layered LiFe(SO4)(OH): calculated and measured properties

### Volume
| source | value | notes |
|---|---|---|
| r2SCAN+U | 10.19 Å³/atom | calculated |
| experiment | 10.15 Å³/atom | diffraction |